Computed values

Ti4W5 (P-3m1, No. 164) | PET-OMAD-S (machine-learned potential) | volume: 15.6 Å³ per atom
Na2MgSiS4 (I-42m, No. 121), on the lattice of Na2MgGeS4 | DSH | calculated smallest direct gap: 5.263 eV
Ag7Co3 (C2/m) | DFT-PBEsol | volume: 14.9 Å³ per atom
ZnHg4Se2Te3 (I-4m2) | SG4 | lowest optical phonon at the zone centre (negative if imaginary): 14.95 cm⁻¹
wolframite nickel tungsten oxide, +2% biaxial strain in the (010) plane | SevenNet-0 (machine-learned potential) | volume: 11.5 Å³ per atom [expt.: unstrained NiWO4 (P2/c): volume = 10.65 Å³/atom (diffraction)]
Mo4Ir2PtAg (Pmm2, No. 25) | SCAN | calculated band gap: 0.00 eV
Ca4N2ClI (R-3m) | BLYP | energy of formation: -1.76 eV per atom
Fe5Co2Ni5 (C2/m, No. 12) | PET-OMat-S (machine-learned potential) | volume: 11.2 Å³ per atom